formula  space group  system  theory  remark  result  experimental value
CsCl-type ruthenium monosilicide  Pm3̄m  at 6 gigapascals  GGA-PBE  doubtful  density of states N(E) averaged over approximately E_F ± 0.2 eV 0.114 states/eV per atom  -
ordered AlP₀.₅As₀.₅  R3m  at 4 gigapascals  GGA-PBE  -  a-axis length 3.907 Å; c 19.15 Å; ρ 3.146 g/cm³; average nearest-neighbor distance ⟨d_NN⟩ 2.372 Å; minimum first-shell distance around Al 2.351 Å; longest Al–neighbour distance in the first coordination sphere 2.435 Å  -
Cd₃S₃O₁₀  P2₁  -  GGA-PBEsol  doubtful  harmonic average of the effective mass of holes over crystal directions 4.481 m_e  -
ordered Mg₀.₂₅Zn₀.₇₅O  Amm2  +1.5% strain applied along the [001] axis  HSE06@PBE  -  calculated E_gap 2.97 eV  Mg0.25Zn0.75O (alloy, P63mc): band gap = 3.83 eV (film, optical absorption)